With revTPSS, we obtain for Fe4ZnAl3 [I4/mmm] a volume of 12 Å³ per atom. With r2SCAN+U, we obtain for V3(PO4)2 [Pmna] a volume of 10 Å³ per atom. With r2SCAN, we obtain for the (0001) surface of AgIrO2 [R-3m] a surface energy of 0.9 J/m². With r2SCAN, we obtain for the (110) surface of BaSrAl2Ge2N6 [Pmc21] (remark: about 0.9 eV more on a face of like energy) a semilocal ionisation energy of 2.66 eV and a semilocal electron affinity of 0.08 eV. Calculations on InAl3Sb4 [Pmm2] with r2SCAN+rVV10 yield a formation energy of -0.2 eV per atom. Calculations on Gd3YO6 [R-3] with r2SCAN yield a formation energy of -3.7 eV per atom. With r2SCAN+rVV10, we obtain for LiLu2CuSe4 [Pm] a binding energy of a hydrogen-like donor of 66.2 meV, an orbital radius of a hydrogen-like donor of 8.5 Å and a static permittivity that screens a point charge of 13.0. With HSE06, we obtain for Mg3Sc2O6 [C2/m] a formation energy of -3.1 eV per atom. Calculations on the (010) surface of Zn2OH(OH) [Pmn21] with r2SCAN yield a surface energy of 0.5 J/m². Calculations on Fe6GeB2 [Immm] with r2SCAN yield an elongation of the equilibrium shape of 1.04, a flatness of the equilibrium shape of 1.03, a share of the equilibrium shape on its main form of face of 32 %, a mean surface energy of the equilibrium shape of 1.95 J/m², a formation energy of a 5 nm particle of 0.064 eV per atom and a sphericity of the equilibrium shape of 0.96. Calculations on o-P2O5 with r2SCAN yield a bulk modulus of 43 GPa. In experiments on P2O5 (amorphous), the bulk modulus is 24.8 GPa (293 K). Calculations on KMn2N2 [I4/mmm] with r2SCAN (remark: the magnetic order is undecided) yield a magnetic moment of 0.0 μB per atom. With r2SCAN+rVV10, we obtain for the (102) surface of CaMgTe2 [I-42d] an ionization energy of 5.7 eV. Calculations on Re2RuC [P-6m2] with r2SCAN yield a bulk modulus of 394 GPa. With r2SCAN, we obtain for NbB2 [C2/m] a formation energy of -0.6 eV per atom. In the lab, NbB2 (P6/mmm) shows a formation enthalpy of -251 kJ/mol. Calculations on interstitial N in Y2ScTiGe2 [Cm] with r2SCAN yield a binding energy of one added N atom of 4.13 eV, a volume that one added N atom takes up of 0.2 Å³ and a change of the cell's net moment with one N atom added of -1.13 μB.